Simulation summary

[r2SCAN+rVV10] magnesium indium sulfide (space group C2/m): volume per atom = 21.2 Å3/atom; vs expt.: MgIn2S4 (Fd-3m): volume = 21.80 Å³/atom (diffraction)
[r2SCAN+rVV10] sodium aluminum phosphide (Na3AlP2) (space group Ibam): mass per unit volume = 1.99 g/cc, energy relative to competing phases = -62 meV/atom, cohesive energy (E_coh) = 3.02 eV per atom; vs expt.: density = 1.94 g/cm³ (orthorhombic, X-ray density)
[HSE06 hybrid DFT] NdSmS3 (space group Pnma): mass per unit volume = 5.59 g/cc, energy relative to competing phases = -7 meV/atom
[r2SCAN+U] YCrSbO6 (space group P-31c): maximum local magnetic moment = 1.74 Bohr magnetons, J_s = 0.21 T, ferromagnetic stabilization energy relative to the lowest competing magnetic order = 1 meV per magnetic atom